LDA run on ordered Al0.75In0.25Sb in P-43m, point defect Al(Sb)^0, supercell of 32 atoms finished: max. atomic spin moment ms = 0.000 μB
PBE+D3(BJ)+U run on EuZn2As2 in P-3m1 finished: max. atomic spin moment ms = 6.719 μB [lab value: ordered moment = 7.33 μB (single crystal, for Eu, 4 K, single-crystal neutron diffraction)]
LDA run on ScBi2FeO6 (scandium bismuth iron oxide) in R3 (remark: not the ground state) finished: max. atomic spin moment ms = 4.079 μB
PBE run on Ce2Ni5Cu5 intermetallic in Amm2 finished: max. atomic spin moment ms = 0.258 μB
r²SCAN run on ordered NbZr0.5Ti0.5O4 in I4/mmm finished: max. atomic spin moment ms = 0.779 μB
optB88-vdW run on CsTiBr3 (cesium titanium bromide) in P6_3/mmc finished: max. atomic spin moment ms = 1.205 μB
PBE run on Ge3SiO8 in P2/m, N substituting for O (site 3 of 4), 6.25% N (remark: doubtful) finished: max. atomic spin moment ms = 0.573 μB
optB86b-vdW+U run on K4MgNi3F12 in Im-3m (remark: not the ground state) finished: max. atomic spin moment ms = 1.859 μB